Calculated properties

GeTi (space group F-43m), at the lattice parameters of PbGe / SevenNet-l3i5 (machine-learned potential) / shear modulus (Hill average): 10.50 GPa / Young's modulus (Hill average): 28.08 GPa / elastic constant C11: 42.71 GPa / elastic constant C12: 21.80 GPa / elastic constant C44: 10.53 GPa / Poisson's ratio (Hill average): 0.337
rhombohedral Br3CsGe, +0.75% shear deformation between [0001] and [11-20] / LDA (remark: doubtful: the result may have an error that comes from the set-up or the analysis) / electron effective mass: 0.12 m_e
Mg3Zn5O8 (space group Cm) / PBE / density: 4.254 g/cm³ / mean distance to the nearest neighbour: 1.967 Å / lattice constant a: 7.913 Å / lattice constant b: 7.937 Å / lattice constant c: 6.561 Å / β of the conventional cell: 90.01 °
Hf3WO8 (space group C222) / r²SCAN / volume: 14 Å³/atom
matlockite-type BaFCl (space group P4/nmm), at 1.5 GPa / r²SCAN / volume: 23 Å³/atom [experiment: BaFCl (P4/nmm) at ambient pressure: volume 23.56 Å³/atom (diffraction)]
Cs2O (space group P63/mmc) / PBE / volume: 32 Å³/atom [experiment: Cs2O (R-3m): volume 33.10 Å³/atom (diffraction)]
Ba2O6TiZr (space group P4/mmm), -3% (001) biaxial strain / LDA / calculated band gap: 1.8 eV [experiment: unstrained Ba2O6TiZr (alloy, Pm-3m): band gap 3.3 eV (diffuse reflectance)]
AuIn4Sb5 (space group Cm), at the lattice parameters of In4GaSb5 / PBE / density of states within about 0.2 eV of the Fermi level: 0.405 states/eV per atom